Experimentally, Sr2Fe2OS2F2 (I4/mmm) has a volume of 16.32 Å³/atom (293 K, diffraction). GGA-PBEsol predicts that Sr2Fe2OS2F2 in #139 has a volume of 15.3 Å³/atom.
Measurements on unstrained NbS2 (3-layer polytype, R3m) find a highest zone-centre phonon of 450 cm⁻¹ (Raman spectroscopy). rVV10 gives 3R-NbS2 in R3m (+4.5% shear strain between [11-20] and [0001]) (remark: without LO-TO splitting) a top optical phonon of 370 cm-1.
GGA-PBEsol predicts that Al2B3N5 in #160 (remark: without LO-TO splitting) has a top optical phonon of 1207 cm-1.
DFT-LDA predicts that Zn3SeTe2 in Cc has a volume of 25.4 Å³/atom.
GGA-PBEsol gives BeCdGe2As4 in #82 a bulk modulus of 67 GPa.
Measurements on unstrained CdSe (sphalerite, F-43m) find a band gap of 1.7 eV (300 K, direct). GGA-PBEsol predicts that zinc-blende cadmium selenide in #216 (-0.8% uniaxial strain along [111]) has a calculated band gap of 0.45 eV.
r2SCAN+rVV10 gives CrNi2Ag in P4/mmm an energy of formation of 0.28 eV/atom.
GGA-PBEsol predicts that HfRu2P2 in I4/mmm has an elastic constant C33 of 418.4 GPa, an elastic constant C44 of 60.19 GPa, a Drude plasma energy (mean over directions) of 5.038 eV, a Drude plasma energy (in the basal plane) of 4.504 eV, a Drude plasma energy (along c) of 5.964 eV and a resistivity times mean free path, ρλ (mean over directions) of 12.71 10⁻¹⁶ Ω m².